Computed values

crystal	symmetry	case	theory	remark	result	measured
Nb2O2F3	#15	+3% biaxial strain in the (001) plane, other dimensions held	GGA-PBE	-	ΔE vs. the undeformed cell 17.58 meV/atom; direction-averaged in-plane stress σip (positive for tension) 6.768 GPa	-
trigonal tellurium	-	at 1 GPa	PBE+D3(BJ)	-	volume change -2.650 %	-
sodium nitrite	#44	+1.6% uniaxial strain along [001]	MACE-MPA-0+D3(BJ) (machine-learned potential)	without LO-TO splitting	highest Γ-point phonon frequency 1321 cm-1	unstrained NaNO2 (ferroelectric, Imm2): highest zone-centre phonon = 1320 cm⁻¹ (298 K, A1 internal mode nu1, only TO modes listed)
rock-salt HfN	Fm-3m	-1.2% biaxial strain in the (001) plane	GGA-PBEsol	-	volume per atom 11.1 Å³ per atom	unstrained HfN (Fm-3m): volume = 11.53 Å³/atom (diffraction)
MoTe2	-	sheet	GGA-PBEsol	-	in-plane ⟨Y2D⟩ 88.18 N/m	-
stannite-type copper cobalt tin sulphide	-	-	GGA-PBE	-	net magnetization 0.36 μB/atom	-
ZrTi2N3	#139	+1% biaxial strain in the (001) plane	GGA-PBEsol	without LO-TO splitting	highest Γ-point phonon frequency 612 cm-1	-
ScGaO3	#194	-1% biaxial strain in the (0001) plane	GGA-PBEsol	-	computed energy band gap 2.87 eV	-
orthorhombic tridymite (silicon(IV) oxide)	#20	-	SevenNet-l3i5+D3(BJ) (machine-learned potential)	-	volume per atom 14.7 Å³ per atom	volume = 15.08 Å³/atom (diffraction)
rhombohedral barium metatitanate	#160	+2% biaxial strain in the (0001) plane, other dimensions held	GGA-PBE	-	ΔE vs. the undeformed cell 8.259 meV/atom; direction-averaged in-plane stress σip (positive for tension) 4.914 GPa	-
Ta5N6	#193	-1% biaxial strain in the (0001) plane	GGA-PBEsol	-	volume per atom 10.8 Å³ per atom	unstrained Ta5N6 (P63/mcm): volume = 10.92 Å³/atom (diffraction)
PtSeTe	-	two-dimensional crystal, -0.5% biaxial strain in its plane	LDA	doubtful	work function 5.27 eV	-
Hg3Zn5S8	Pm	-	PET-OMAD-S (machine-learned potential)	-	volume per atom 21.3 Å³ per atom	-
NaYBi6	#123	-3% biaxial strain in the (001) plane	GGA-PBEsol	-	volume per atom 28.4 Å³ per atom	-
MoRe2O9	#123	-	WC	-	density of states within about 0.4 eV of the Fermi energy 0.170 states/eV per atom	-
ZrTiSi4	#22	-	PBE+SOC	-	density of states within about 0.2 eV of the Fermi energy 0.349 states/eV per atom	-
H3OCl	-	two-dimensional crystal	GGA-PBE	-	z_max − z_min of the atomic positions 2.726 Å; lattice parameter a 4.749 Å; b lattice parameter 6.156 Å; ⟨dNN⟩ (Cl site, 3-fold coordination) 1.901 Å	-
Zr3Ag	Pm-3m	-1.5% biaxial strain in the (001) plane	revPBE	-	density of states within about 0.2 eV of the Fermi energy 1.390 states/eV per atom; average electron speed at the Fermi level 2.649 10⁵ m/s; ΔE vs. the undeformed cell 3.732 meV/atom; direction-averaged in-plane stress σip (positive for tension) -1.623 GPa	-
Ga3AlO6	#8	+2% biaxial strain in the (001) plane	GGA-PBE	-	lattice parameter a 12.56 Å; b lattice parameter 3.101 Å; length of lattice vector c 5.786 Å; theoretical density 5.055 g/cm³; average nearest-neighbor distance ⟨dNN⟩ 1.889 Å; shortest O–neighbor distance in the first coordination shell 1.858 Å	-
NaCl-type ytterbium(II) selenide	-	+1% biaxial strain in the (001) plane	GGA-PBEsol	-	lowest Γ-point phonon frequency excluding acoustic modes (imaginary reported as negative) 127.6 cm-1; mean high-frequency relative permittivity 6.083; directionally averaged long-wavelength refractive index 2.466; optical anisotropy Δn (ne − no) 0.008	-
SnS2	-	sheet, +4% uniaxial strain along a shortest lattice vector	r2SCAN+D3(BJ)	-	electron affinity 5.44 eV	-
indium gallium zinc oxide	#160	-1.5% uniaxial strain along [0001]	r²SCAN	-	computed direct band gap 1.819 eV	unstrained InGaZnO4 (R-3m): band gap = 3.27 eV (powder, optical gap)
MgGaAlO4	#74	+2% biaxial strain in the (001) plane	GGA-PBE	-	volume per atom 10.4 Å³ per atom	-
lithium aluminium oxide	#92	+1% biaxial strain in the (001) plane	HSEsol	-	computed direct band gap 6.290 eV	-
trigonal caesium antimony chloride	#150	at 6 GPa	GGA-PBEsol	-	harmonic average of the effective mass of holes over crystal directions 0.785 m0	-
copper germanium telluride	#9	-	GGA-PBE	-	volume per atom 28.7 Å³ per atom	-
HfVN2	Pmmm	-1.5% biaxial strain in the (001) plane	GGA-PBE	-	maximum first-shell N–neighbour separation r_max 2.201 Å; (001) out-of-plane strain 0.530 %	-
RhNiAl2	#123	-	GGA-PBE	without LO-TO splitting	highest Γ-point phonon frequency 384 cm-1	-
MnFeNi	Imm2	+1.2% biaxial strain in the (001) plane	GGA-PBEsol	doubtful	average electron speed at the Fermi level 2.171 10⁵ m/s; ΔE vs. the undeformed cell 5.218 meV/atom; direction-averaged in-plane stress σip (positive for tension) 6.851 GPa	-
Na4Br3Cl	#221	-	PET-OMAD-S (machine-learned potential)	-	volume per atom 25.2 Å³ per atom	-
full-Heusler VNi2Sn	-	-	TPSS	not the ground state	net magnetization 0.15 μB/atom	-
RbNaSe	F-43m	-	SevenNet-l3i5 (machine-learned potential)	without LO-TO splitting	highest Γ-point phonon frequency 108 cm-1	-